compound, symmetry, method, result, expt.
CoCl2, "P4_2/mnm, tetragonal", PBE, magnetic moment per atom 0.00 μ_B/atom, -
LiFe3O4, Pmmn, r2SCAN+U, average volume per atom 11.1 Å³ per atom, -
BeLiH3, "P-1, triclinic", r2SCAN, average volume per atom 10.0 Å³ per atom, BeLiH3 (Pnma): volume = 6.30 Å³/atom (diffraction)
Mg6SiSb2Te, "P-4m2, tetragonal", PBE, theoretical minimum direct band gap 0.89 eV, -